DFT results

DFT-PBEsol predicts that GeCr<sub>2</sub>VSe<sub>6</sub> in R3, No. 146 has a computed VBM–CBM gap of 0.00 eV.

DFT-HSE06 predicts that the (100) surface of Ta<sub>2</sub>Nb in I4/mmm, No. 139 (film thickness 8.2 Å) has a computed VBM–CBM gap of 0.00 eV.

DFT-HSE06 predicts that La3Si2CO9F3 in Amm2 has a computed VBM–CBM gap of 4.73 eV.

DFT-PBEsol predicts that the (110) surface of Ca<sub>5</sub>Zn<sub>4</sub>Ge in P4/mmm, No. 123 (film thickness 10.1 Å) has a computed VBM–CBM gap of 0.00 eV.

DFT-HSE06 gives a (100) film of BaMgAsF (about 11 Å thick (on the ordered crystal's own axes), with Bi for the outermost As) a computed VBM–CBM gap of 0.86 eV.

DFT-r2SCAN predicts that ScAg8Zn2 in C2/m has a computed VBM–CBM gap of 0.00 eV.

DFT-HSE06 predicts that the (100) surface of Cs<sub>3</sub>Rb<sub>2</sub>I<sub>5</sub> in C2/m, No. 12 (film thickness 22.9 Å) has a computed VBM–CBM gap of 3.82 eV.

HSE12 predicts that the (100) surface of In2AlAs3 in C2 (18.9 Å film) has a computed VBM–CBM gap of 1.70 eV.

revM06 gives BaMgSi in Pnma, No. 62 a computed VBM–CBM gap of 1.39 eV.

DFT (LDA) predicts that the (110) surface of FeCoNi<sub>3</sub> in I4mm, No. 107 (film thickness 3.5 Å) has a computed VBM–CBM gap of 0.00 eV.

DFT-HSE06 predicts that the (11-20) surface of SrGeTeO6 in P312 (5.1 Å film) has a computed VBM–CBM gap of 3.90 eV.

HSEsol gives the (010) facet of LiAlSe2 (lithium aluminum selenide) in Pna21 (16.5 Å film) a computed VBM–CBM gap of 3.94 eV. Experiment gives bulk LiAlSe2 (Pna21) a band gap of 3.6 eV (powder, optical band gap).

DFT-HSE06 gives the (110) surface of YSc<sub>4</sub> in I4/mmm, No. 139 (film thickness 7.0 Å) a computed VBM–CBM gap of 0.00 eV.

HSE12 predicts that the (100) surface of La<sub>2</sub>GeS<sub>5</sub> in Pbam, No. 55 (film thickness 7.7 Å) has a computed VBM–CBM gap of 1.68 eV.

DFT (LDA) gives Li2Y2I5Br3 in Cm a computed VBM–CBM gap of 2.11 eV.

HISS+SOC gives ScPtGa in Pnma, No. 62 a computed VBM–CBM gap of 0.00 eV.

r2SCAN+SOC predicts that the (11-20) surface of MgIr<sub>2</sub>Zn<sub>6</sub> in R-3m, No. 166 (film thickness 14.6 Å) has a computed VBM–CBM gap of 0.00 eV.

DFT-r2SCAN gives the (110) surface of Sn in Pa-3, No. 205 (film thickness 8.5 Å) a computed VBM–CBM gap of 0.00 eV. When bulk Sn (α, Fd-3m) is measured, the band gap is 0.0 eV (0 K).

HSE12 gives ZrTiO<sub>4</sub> in I-4m2, No. 119 a computed VBM–CBM gap of 4.28 eV. Experiment gives ZrTiO4 (alloy, Pbcn) a band gap of 3.65 eV (diffuse reflectance at room temperature).

mBEEF predicts that RaIrPtSe6 in P312 has a computed VBM–CBM gap of 0.00 eV.

DFT (LDA) gives the (100) surface of NbRh<sub>2</sub>Zn in I4/mmm, No. 139 (film thickness 8.1 Å) a computed VBM–CBM gap of 0.00 eV.

rVV10 gives the (101) surface of Ni<sub>2</sub>TlSe<sub>2</sub> in I4/mmm, No. 139 (film thickness 3.7 Å) a computed VBM–CBM gap of 0.00 eV. Measurements on bulk Ni2TlSe2 (I4/mmm) find a band gap of 0 eV (a metal, no gap).

HISS predicts that a 2D slab of LuScS<sub>2</sub>Br<sub>2</sub> in Pmm2, No. 25 (1-layer slab) has a computed VBM–CBM gap of 3.88 eV.

DFT-HSE06 predicts that a slab model of the (0001) surface of MgAg<sub>3</sub>In<sub>3</sub> (~11 Å thick, indexed on the ordered crystal's axes, outermost In replaced by Tl) has a computed VBM–CBM gap of 0.00 eV.

HSEsol gives the (11-20) surface of ScPtNiGa in P6<sub>3</sub>mc, No. 186 (film thickness 10.4 Å) a computed VBM–CBM gap of 0.00 eV.

DFT-r2SCAN gives the (110) surface of Fe<sub>5</sub>O<sub>8</sub> in C2/m, No. 12 (film thickness 9.5 Å) a computed VBM–CBM gap of 0.00 eV.

DFT-HSE06 gives the (010) surface of Pb<sub>3</sub>TeO<sub>4</sub>I<sub>2</sub> in Amm2, No. 38 (film thickness 8.6 Å) a computed VBM–CBM gap of 1.98 eV.

OFR2 gives ZnTiO<sub>3</sub> in Cmc2<sub>1</sub>, No. 36 a computed VBM–CBM gap of 2.54 eV. Experimentally, ZnTiO3 (R-3) has a band gap of 3.1 eV.

r2SCAN+rVV10 gives LaNiBi in F-43m, No. 216 a computed VBM–CBM gap of 0.50 eV.

DFT-PBEsol predicts that a slab model of the (100) surface of Pd<sub>7</sub>In (about 8 Å thick, with magnesium in place of the outermost indium) has a computed VBM–CBM gap of 0.00 eV.

DFT-HSE06 gives the (110) surface of Zr<sub>5</sub>TaZn<sub>4</sub> in P4/mmm, No. 123 (film thickness 9.4 Å) a computed VBM–CBM gap of 0.00 eV.

WC gives a slab model of the (100) surface of La<sub>2</sub>Ru<sub>2</sub>Ga<sub>2</sub>C (~13 Å thick, indexed on the ordered crystal's axes, outermost Ga replaced by In) a computed VBM–CBM gap of 0.00 eV.